DFT results

Within PBEsol, diamond (C) (-1.5% isotropic strain within the (001) plane) is found to have a static εr of 5.8. Measurements on unstrained C (Fd-3m) find a static permittivity of 5.7 (roughly). Within PBE+D3(BJ), orthorhombic Ba2O4Si [No. 62] (under 8 GPa) is found to have a calculated bandgap of 5.11 eV. MoPt [P4/mmm] was studied in PBEsol, where its crystal density equals 16.22 g/cm3, its mean nearest-neighbour distance equals 2.697 angstrom, its lattice parameter along the a axis equals 2.697 angstrom, its c-axis lattice parameter equals 4.096 angstrom and its average Pt-site bond length (12 nearest neighbors) equals 2.765 angstrom. Experiment gives MoPt (phase not stated) a density of 15.7 g/cm³ (approximate). Within LDA, Cd2Hf [No. 227] is found to have a calculated bandgap of 0.00 eV. cubic Laves phase Mo2Zr (+0.8% isotropic strain within the (001) plane) was studied in EAM (force field) (remark: without LO-TO splitting), where its highest optical phonon frequency at Γ equals 306 cm^-1. Within LAK, ordered Na0.5Li0.5Cl [No. 166] is found to have a volume per atom of 19.1 Å³ per atom. RuCo3NiSi10 [Cm] (+1% uniaxial strain along [010]) was studied in PBEsol, where its DOS near EF (about ±0.4 eV) equals 0.356 states/eV per atom, its E_strain equals 0.666 meV per atom and its applied uniaxial stress (σ > 0 for tension) equals 1.630 GPa. HfGeSi2O8 [C2] was studied in r2SCAN, where its crystal density equals 3.657 g/cm3, its mean nearest-neighbour distance equals 1.656 angstrom, its lattice parameter along the a axis equals 7.382 angstrom, its b equals 7.348 angstrom, its c-axis lattice parameter equals 7.289 angstrom and its angle between the a and c axes of the conventional cell equals 90.97 degrees. Within PBEsol, CuF5Li4 [No. 139] (remark: without LO-TO splitting) is found to have a highest optical phonon frequency at Γ of 566 cm^-1. Within PBEsol, ordered Ge0.5Si0.5C [No. 160] is found to have a hole effective mass mh* harmonically averaged over directions of 0.424 m0. Within PBE, CoKO2 [No. 82] (-0.75% isotropic strain within the (001) plane) is found to have a magnetic moment per atom of 0.00 μB/atom. PtPdZn2 [Pmmm] (-2% biaxial strain in the (001) plane) was studied in PBEsol, where its maximum distance from Pt to its first-shell neighbors equals 2.905 angstrom and its relative change in the (001) interplanar spacing equals 2.002 %. Within MACE-MPA-0 (machine-learned potential), GePb2SSe2 [No. 71] is found to have a volume per atom of 26.9 Å³ per atom. Within rev-vdW-DF2, ordered W0.5Mo0.5Se2 [No. 187] is found to have a lowest zone-center optical phonon frequency (negative if imaginary) of 24.02 cm^-1. CdHg2SeTe2 [No. 44] was studied in PBEsol, where its formation energy equals -0.27 eV/atom. Within SCAN, InNbSe2Te2 [No. 187] is found to have a DOS near EF (about ±0.2 eV) of 1.145 states/eV per atom.